| Formula | Space group | System | Theory | Average volume per atom [Å^3/atom] | experimental value |
|---|---|---|---|---|---|
| Pb3ZnSeTe3 | #38 | - | DFT-PBEsol | 31.3 | - |
| LiSbTe2 | R-3m | - | DFT-PBEsol | 27.3 | - |
| As2O2Se | #139 | - | MACE-MPA-0 (machine-learned potential) | 14.8 | - |
| Nb2Al | #140 | - | rev-vdW-DF2 | 17.2 | - |
| CaIr2SiGe | #107 | - | LAK | 17.6 | - |
| RhCu4 | I4/m | - | HSE12s | 12.4 | - |
| TaSi2C3 | #156 | - | N12 | 11.2 | - |
| RuAl7 | Fmmm | - | PET-OMat-S (machine-learned potential) | 15.4 | - |
| CdB2TiO6 | #148 | - | SevenNet-0 (machine-learned potential) | 10.5 | - |
| MgLa2GeO6 | #148 | - | PBEsol+D3(BJ) | 11.4 | - |
| AlB4N3P2 | #160 | biaxially strained by -2% in the (0001) plane | DFT-r2SCAN | 8.8 | - |
| Be3CdS3Se | #160 | - | BEEF-vdW | 17.8 | - |
| ordered BaSrTiSe3.5S0.5 | #1 | - | DFT-PBEsol | 28.6 | - |
| B4P2AsSb | #156 | - | DFT-PBEsol | 13.5 | - |
| ordered Ti0.5Zr0.5TaN2 | #25 | - | r2SCAN+rVV10 | 10.6 | - |
| CsCl-type KH | - | biaxially strained by +2.4% in the (001) plane | DFT-PBEsol | 19.6 | unstrained KH (Fm-3m): volume = 23.15 Å³/atom (diffraction) |